Simulation summary

| compound | symmetry | case | method | remark | result | observed |
|---|---|---|---|---|---|---|
| La4SnBi2 | I-42d | (101) surface, ending in La over Bi | r2SCAN+rVV10 | - | workfunction 3.06 eV | - |
| CaAu2O4 | I4_1/a, no. 88 | La-on-Ca substitution | DD-RSH-CAM | further charges may be stable | donor level (0/+) above E_v 3.53 eV; donor level (0/+) below E_c 0.64 eV | - |
| α-MnAs | P63/mmc | - | DFT (r2SCAN) | - | volume per atom 17.3 Å³/atom | MnAs (Pnma): volume 16.73 Å³/atom (diffraction) |
| NiCu | Pmmn, no. 59 | (001) slab, Cu termination above Ni | DFT (r2SCAN) | - | outward displacement of the outermost Cu atoms relative to the slab centre -0.04 Å | - |
| Zn2NiO4 | Imma, no. 74 | (101) slab, Zn termination above Zn and 4 O | DFT (r2SCAN) | - | workfunction 3.05 eV | - |
| cadmium(II) selenide | Fm-3m, no. 225 | (111) slab, half a plane of Se termination above Cd | DFT (r2SCAN) | - | workfunction 5.69 eV | - |
| Sc3C4 | P4/mnc, no. 128 | (100) slab, Sc (out of Sc3C3) termination above C (out of ScC3), 2 Sc, ScC2 (out of ScC3), 2 C, Sc2C3 (out of Sc3C3), Sc3C4 and Sc3C3 | DFT (r2SCAN) | - | E_surf 1.63 J m-2 | - |
| ferroelectric orthorhombic hafnium(IV) oxide | - | Al–La defect pair (Al_Hf–La_Hf) | PBE0 | the host may rearrange around Al_Hf–La_Hf(0) | transition level (2−/0) above E_v 1.98 eV | - |
| La2ZnPtO6 | P2_1/c, no. 14 | neutral La monovacancy, lanthanum-rich environment | DFT (r2SCAN) | - | E_f (unrelaxed) 13.31 eV; change in total magnetization 2.9 μB | - |
| chalcopyrite GaAlAs2 | - | (101) slab, half a plane of As termination above Ga, As and Al, from the bulk band edges | DFT (r2SCAN) | - | CBM depth below vacuum 3.38 eV | - |
| beta-salt of tartar | - | Ag-on-K substitution, at (0, 0.33, 0.25), Wyckoff 4e, for the growth condition that minimizes the defect's E_f | r2SCAN with HSE06 band edges | - | formation energy at the VBM for charge state +1 -1.12 eV; formation energy at the VBM for charge state 0 0.49 eV; formation energy at the VBM for charge state -1 4.81 eV; formation energy at the VBM for charge state -2 8.89 eV | - |
| SrCa3O4 | Pm-3m, no. 221 | O interstitial | r2SCAN with HSE06 band edges | further charges may be stable | 300 K emission peak width (FWHM) for capture of a VBM hole by the -2 charge state 0.67 eV | - |